Within DFT-PBEsol, tetragonal Sn₃AlSr (#107) is found to have a DOS within ~0.2 eV of EF of 0.394 states/eV per atom, an orientationally averaged unscreened plasma frequency of 5.911 eV, a Drude ħω_p (ab-plane component) of 7.096 eV, a Drude plasma energy ħω_p along the c axis of 2.031 eV, an orientation-averaged ρλ product of 14.87 10⁻¹⁶ Ω m² and an ab-plane ρ × λ of 10.60 10⁻¹⁶ Ω m². tetragonal CuSc₂Mg₂ (#139) (uniaxial ε_[100] = -1.5%, ε⊥ = 0) was studied in HSE03, where its DOS within ~0.2 eV of EF equals 0.478 states/eV per atom. Within DFT-HSE06, cubic InCuAgSc (#216) (under biaxial strain of +1% in the (001) plane) is found to have a DOS within ~0.2 eV of EF of 0.301 states/eV per atom, an average Fermi velocity of 7.272 10⁵ m/s, a strain-induced change in total energy of 0.866 meV/atom and a ⟨σ∥⟩ (tension positive) of 0.697 GPa. Within DFT-PBEsol, orthorhombic VZr₂HfN₄ (#47) is found to have a DOS within ~0.2 eV of EF of 0.448 states/eV per atom, an electron spin polarization in an energy window around EF of 19.22 % and a max. atomic spin moment ms of 1.011 Bohr magnetons. hexagonal SnCuHf (#186) ([11̄00] axis strained uniaxially by -2%) was studied in r²SCAN+SOC, where its DOS within ~0.2 eV of EF equals 0.362 states/eV per atom. tetragonal Co₂CaP₂ (#139) was studied in BEEF-vdW, where its DOS within ~0.2 eV of EF equals 0.528 states/eV per atom, its electron spin polarization in an energy window around EF equals 25.45 % and its max. atomic spin moment ms equals 0.607 Bohr magnetons. In experiments on it, the ordered moment is 0.32 μB (collapsed tetragonal, powder, for Co, neutron diffraction). hexagonal Ni₃Ge (#194) ([11̄00] axis strained uniaxially by +2.4%) was studied in DFT-HSE06, where its DOS within ~0.2 eV of EF equals 0.350 states/eV per atom, its strain-induced change in total energy equals 4.305 meV/atom and its tension-positive uniaxial stress equals 5.158 GPa. L12 MnNi3 (Pm-3m) (+2% uniaxial strain along [001], other dimensions held) was studied in HISS (remark: doubtful: the run may have ended in a false, metastable or unconverged electronic or spin state), where its DOS within ~0.2 eV of EF equals 0.345 states/eV per atom, its electron spin polarization in an energy window around EF equals -33.33 %, its strain-induced change in total energy equals 1.180 meV/atom and its tension-positive uniaxial stress equals 2.244 GPa. Within DFT-HSE06, Hf2ZrTiSi2 (Fmm2) is found to have a DOS within ~0.2 eV of EF of 0.288 states/eV per atom. ScPdCuGe2 (I-4m2) (-1.2% biaxial strain in the (001) plane) was studied in DFT-r2SCAN, where its DOS within ~0.2 eV of EF equals 0.342 states/eV per atom, its strain-induced change in total energy equals 2.302 meV/atom and its ⟨σ∥⟩ (tension positive) equals -1.931 GPa. Within rev-vdW-DF2, monoclinic Al₃GaSeTe₅ (#6) is found to have a DOS within ~0.2 eV of EF of 0.048 states/eV per atom. Within HSE06+D3(BJ), trigonal ordered PtSe₁.₅Te₀.₅ (#156) (under 1 GPa pressure) is found to have a DOS within ~0.2 eV of EF of 0.217 states/eV per atom. Within SOGGA, tetragonal ZnAgPt₂ (#123) (under 6 GPa pressure) is found to have a DOS within ~0.2 eV of EF of 0.321 states/eV per atom. Within vdW-DF-C09, tetragonal IrLaGe₃ (#107) is found to have a DOS within ~0.2 eV of EF of 0.312 states/eV per atom. NbZn2Ga (P4/mmm) (-1.5% uniaxial strain along [100]) was studied in DFT-r2SCAN, where its DOS within ~0.2 eV of EF equals 0.196 states/eV per atom, its average Fermi velocity equals 8.008 10⁵ m/s, its strain-induced change in total energy equals 2.311 meV/atom and its tension-positive uniaxial stress equals -3.140 GPa. IrPt4Al5 (P4/m) was studied in DFT-HSE06 (remark: doubtful), where its DOS within ~0.2 eV of EF equals 0.247 states/eV per atom. orthorhombic W₃V (#71) was studied in DFT-r2SCAN, where its DOS within ~0.2 eV of EF equals 0.393 states/eV per atom, its average Fermi velocity equals 7.105 10⁵ m/s, its orientationally averaged unscreened plasma frequency equals 6.546 eV, its orientation-averaged ρλ product equals 10.07 10⁻¹⁶ Ω m² and its relative total energy (Fm3̄m phase taken as zero) equals 6.25 meV/atom. tetragonal AuTa (#129) was studied in vdW-DF3-opt1, where its DOS within ~0.2 eV of EF equals 0.767 states/eV per atom. rhombohedral IrLa₂Te (#166) was studied in HSE03, where its DOS within ~0.2 eV of EF equals 0.621 states/eV per atom, its average Fermi velocity equals 4.222 10⁵ m/s, its Hill-averaged shear modulus GH equals 30.45 GPa, its modulus of elasticity (Hill average) equals 79.27 GPa, its second-order elastic constant C11 equals 106.5 GPa and its second-order elastic constant C12 equals 43.21 GPa. orthorhombic Au₃Nb₂ (#71) was studied in r²SCAN+SOC, where its DOS within ~0.2 eV of EF equals 0.687 states/eV per atom. Within SCAN, WC-type tantalum(IV) carbide (#187) is found to have a DOS within ~0.2 eV of EF of 0.774 states/eV per atom and an average Fermi velocity of 3.906 10⁵ m/s. Within DFT-PBEsol, cubic Al₇Pt (#225) (remark: doubtful) is found to have a DOS within ~0.2 eV of EF of 0.424 states/eV per atom. tetragonal AuPt₂Ti₃ (#123) (keeping the Sc₃Pt₂Au lattice) was studied in PBEsol+SOC, where its DOS within ~0.2 eV of EF equals 1.477 states/eV per atom, its max. atomic spin moment ms equals 0.655 Bohr magnetons and its largest single-atom μ_orb (magnitude) equals 0.029 Bohr magnetons. Within DFT-PBEsol, trigonal Al₃Ni₂Rh (#164) is found to have a DOS within ~0.2 eV of EF of 0.554 states/eV per atom, a Hill-averaged shear modulus GH of 54.39 GPa, a modulus of elasticity (Hill average) of 148.5 GPa, a second-order elastic constant C11 of 310.7 GPa, a second-order elastic constant C12 of 135.0 GPa and a second-order elastic constant C13 of 103.8 GPa. tetragonal Mn₂LuSi₂ (#139) was studied in DFT-PBEsol, where its DOS within ~0.2 eV of EF equals 0.506 states/eV per atom, its electron spin polarization in an energy window around EF equals 1.49 % and its max. atomic spin moment ms equals 1.663 Bohr magnetons. Within DFT (LDA), In4AlN2Sb3 (R3m) is found to have a DOS within ~0.2 eV of EF of 0.260 states/eV per atom. tetragonal InIr₂Sc (#123) was studied in DFT-r2SCAN, where its DOS within ~0.2 eV of EF equals 0.187 states/eV per atom, its average Fermi velocity equals 5.760 10⁵ m/s, its orientationally averaged unscreened plasma frequency equals 3.319 eV, its Drude ħω_p (ab-plane component) equals 3.001 eV, its Drude plasma energy ħω_p along the c axis equals 3.877 eV and its orientation-averaged ρλ product equals 28.54 10⁻¹⁶ Ω m². orthorhombic CrTi₂ (#63) (under biaxial strain of -1% in the (001) plane) was studied in LAK, where its DOS within ~0.2 eV of EF equals 1.218 states/eV per atom. tetragonal Zn₂Nb (#139) was studied in r²SCAN+rVV10, where its DOS within ~0.2 eV of EF equals 0.280 states/eV per atom and its average Fermi velocity equals 7.174 10⁵ m/s. orthorhombic W₆B₃C (#38) was studied in r²SCAN+SOC, where its DOS within ~0.2 eV of EF equals 0.481 states/eV per atom. tetragonal PbZnCu₂Se₄ (#121) was studied in TASK, where its DOS within ~0.2 eV of EF equals 0.282 states/eV per atom. La2AlSi (Pmc21) was studied in DFT-HSE06, where its DOS within ~0.2 eV of EF equals 0.757 states/eV per atom.